DFT results

Vashishta (force field) run on SiO2 in Cc finished: volume = 14.4 Å3/atom; vs lab value: volume = 14.74 Å³/atom (diffraction)
HSE06@PBE run on HgS (mercury sulfide), (110) surface slab, ~10 Å thick, outermost S replaced by Se finished: calculated smallest direct gap = 1.191 eV